Computed values

| formula | symmetry | case | measured | theory | remark | result |
|---|---|---|---|---|---|---|
| PdGdMg<sub>2</sub> | I4/mmm, No. 139 | - | - | HSE06 hybrid DFT | - | K<sub>0</sub> 59 GPa |
| Fe5Pt4Ni4 | I4/m | - | - | DFT (PBEsol) | - | a-axis lattice constant 9.438 Å; unit-cell parameter c 3.615 Å; theoretical density 13.35 g/cc; mean nearest-neighbour distance 2.528 Å; shortest Pt–X distance (X in the first shell) 2.533 Å; longest Pt–X distance (X = first-shell neighbor) 2.732 Å |
| CrFCl2 | Immm | -1% biaxial strain in the (001) plane | - | r2SCAN+rVV10 | - | magnetic moment per atom 0.75 μB per atom |
| Sn (tin) | Cmcm, No. 63 | - | Sn (I41/amd): volume 27.06 Å³/atom (298 K, diffraction) | DFT (PBEsol) | - | average volume per atom 27.0 Å^3/atom |
| Pt<sub>4</sub>SiGe<sub>3</sub> | Pm, No. 6 | +2% biaxial strain in the (100) plane | - | r2SCAN meta-GGA | - | DOS near E<sub>F</sub> (about ±0.2 eV) 0.271 states/eV per atom; strain energy 8.463 meV/atom; average in-plane normal stress (+ tensile, − compressive) 4.038 GPa |
| CrI<sub>3</sub> (chromium triiodide) | Pm-3m, No. 221 | - | - | r2SCAN meta-GGA | - | average volume per atom 34.9 Å^3/atom |
| Cu<sub>3</sub>AuMg<sub>2</sub> | R-3m, No. 166 | - | - | EAM (force field) | doubtful: it relaxed to a cell whose proportions differ from the given one's by over 8%; without LO-TO splitting | highest-frequency Γ mode without LO–TO splitting 258 cm-1 |
| AgIn | P6/mmm | - | - | DFT-LDA | - | DOS near E<sub>F</sub> (about ±0.2 eV) 0.361 states/eV per atom |
| AlScYLaO<sub>6</sub> | R3, No. 146 | +1.6% biaxial strain in the (0001) plane, other dimensions held | - | HSE06 hybrid DFT | - | theoretical direct band gap 5.978 eV |
| CdGeN<sub>2</sub> (cadmium germanium nitride) | I-42d, No. 122 | - | - | r2SCAN meta-GGA | - | K<sub>0</sub> 163 GPa |
| HgPb<sub>4</sub>S<sub>4</sub>Te | I4/m, No. 87 | - | - | mBEEF | - | DOS near E<sub>F</sub> (about ±0.2 eV) 0.152 states/eV per atom |
| MoHf<sub>2</sub>Se<sub>3</sub>Te<sub>3</sub> | P3m1, No. 156 | - | - | r2SCAN+rVV10 | - | DOS near E<sub>F</sub> (about ±0.2 eV) 0.287 states/eV per atom |
| PtSi<sub>2</sub>O<sub>4</sub> | P2<sub>1</sub>/c, No. 14 | -2% uniaxial strain along [100] | - | rev-vdW-DF2 | doubtful | orientationally averaged effective hole mass (harmonic average) 0.682 m₀ |
| AlNi<sub>6</sub>Ti<sub>5</sub> | Immm, No. 71 | - | - | MACE-MPA-0 (machine-learned potential) | without LO-TO splitting | highest-frequency Γ mode without LO–TO splitting 267 cm-1 |
| inverse perovskite SnSr<sub>3</sub>O | - | - | - | MACE-MPA-0 (machine-learned potential) | - | average volume per atom 27.5 Å^3/atom |
| Na<sub>2</sub>HPSe<sub>4</sub> | P1, No. 1 | on the lattice of Cu2HPSe4 | - | r2SCAN meta-GGA | - | theoretical direct band gap 1.965 eV |
| K2ThF6 | P-62m | - | - | PET-OMat-S (machine-learned potential) | - | G<sub>H</sub> 19.44 GPa; Young's modulus (Voigt–Reuss–Hill average) 50.65 GPa; elastic constant C<sub>11</sub> 65.16 GPa; elastic constant C<sub>12</sub> 31.81 GPa; elastic constant C<sub>13</sub> 19.57 GPa; elastic constant C<sub>33</sub> 120.1 GPa |
| ZrIrCo4 | F-43m | - | - | DFT (PBEsol) | - | average volume per atom 12.5 Å^3/atom |
| CN | P-6m2, No. 187 | - | - | PET-OMAD-S (machine-learned potential) | - | average volume per atom 6.2 Å^3/atom |
| rhombohedral AgBiSe2 | R-3m | at 6 GPa | - | M11 | - | threshold energy for strong absorption (10 per micrometer) 5.711 eV; spectral reflectance at 589 nm 27.14 %; n at 589 nm 3.175; k (589 nm) 0.000; n at 193 nm 6.593; k (193 nm) 3.138 |
| K<sub>2</sub>MoO<sub>4</sub> (potassium molybdate) | Fd-3m, No. 227 | - | K2MoO4 (C2/m): formation enthalpy -1498.7 kJ/mol (298 K) | AM05 | doubtful: it includes the strain energy of another functional's geometry | ΔH<sub>f</sub> -2.13 eV per atom |
| HfZr2CrN4 | C2 | - | - | MACE-MPA-0 (machine-learned potential) | - | K<sub>0</sub> 232 GPa |
| NbLu<sub>2</sub>LiO<sub>6</sub> | P2<sub>1</sub>/c, No. 14 | -1.6% biaxial strain in the (010) plane | - | r2SCAN+SOC | doubtful | orientationally averaged effective hole mass (harmonic average) 3.094 m₀ |
| PbZr5C3Ge3 | P3m1 | - | - | PET-MAD-S 1.6 (machine-learned potential) | - | wavenumber of the lowest-lying optical phonon at the Brillouin zone centre (negative if imaginary) -28.40 cm-1 |